When Cu2SnS3 (Cc) is calculated with rVV10, the formation energy from the elements is -0.37 eV/atom. In the lab, Cu2SnS3 (Cc) shows a formation enthalpy of -263.8 kJ/mol, or -0.4557 eV/atom (powder, measured enthalpy of 2CuS + SnS reaction).
We ran LDA on AsK3Se11Ta2 (Cc) and found that its formation energy from the elements is -0.72 eV/atom.
When zinc aluminate spinel is calculated with PBE (remark: without LO-TO splitting), the ω_max(Γ) is 737 1/cm. When it is measured, the highest zone-centre phonon is 758 cm⁻¹ (single crystal, Raman).
We ran PBE+U on Cr2K3P3S12 (P2_1/c) (remark: it relaxed far from the starting structure) and found that its formation energy from the elements is -0.75 eV/atom.
We ran r2SCAN on Ir3La (R-3m) and found that its magnetic moment is 0.00 μB/atom.
We ran r2SCAN on Ag (elemental silver) (Fm-3m) and found that its cohesive energy is 2.87 eV/atom. Experiment gives it a cohesive energy of 2.95 eV per atom (fcc).
We ran AM05 on Be (beryllium) (P6_3/mmc) and found that its second-order elastic constant C33 is 395 GPa, its second-order elastic constant C44 is 166 GPa and its second-order elastic constant C66 is 143 GPa. Measurements on it find a C33 of 336.4 GPa (hcp, single crystal), a C44 of 162.5 GPa (single crystal, 298 K, adiabatic) and a C66 of 135.3 GPa (hexagonal).
We ran LDA on A-type praseodymium sesquioxide and found that its length of lattice vector a is 3.847 Å and its length of lattice vector c is 5.941 Å. Experimentally, Pr2O3 (P-3m1) has a = 3.851, c = 5.996 Å (hexagonal La2O3 type).
We ran r2SCAN, corrected for spin-orbit coupling on rocksalt tin(II) telluride and found that its formation energy from the elements is -0.25 eV/atom. As measured, it has a formation enthalpy of -61.1 kJ/mol, or -0.317 eV/atom (cubic).
We ran HSE06 on CsCl-type IrSc and found that its magnetic moment is 0.00 μB/atom.
We ran G₀W₀@r2SCAN on delta-erbium sesquisulfide (using the r²SCAN-relaxed structure) (remark: 4f levels left out) and found that its theoretical E_g (direct) is 2.91 eV. As measured, it has a band gap of 2.58 eV (monoclinic, single crystal).
We ran HSE06+D3 on Mn3Al2Si3O12 (Ia-3d) (remark: D3 may have made this false) and found that its V/N is 9.6 Å^3/atom. In the lab, it shows a volume of 9.83 Å³/atom (293 K, diffraction).
We ran r2SCANh on AuCu3-type LuPt3 and found that its formation energy from the elements is -1.17 eV/atom.
When scheelite strontium tungstate is calculated with MS2, the length of lattice vector a is 5.425 Å and the length of lattice vector c is 11.939 Å. Measurements on it find a = 5.4, c = 11.9 Å (tetragonal).
We ran vdW-DF2 on GdAlO3 perovskite (Pnma) and found that its V/N is 11.1 Å^3/atom. Measurements on it find a volume of 10.38 Å³/atom (295 K, diffraction).
When β-palladium hydride is calculated with r2SCANh, the G (polycrystalline average) is 39.6 GPa, the polycrystalline Young's modulus E is 111 GPa, the effective isotropic Poisson ratio is 0.403, the second-order elastic constant C11 is 215 GPa, the second-order elastic constant C12 is 179 GPa and the second-order elastic constant C13 is 179 GPa.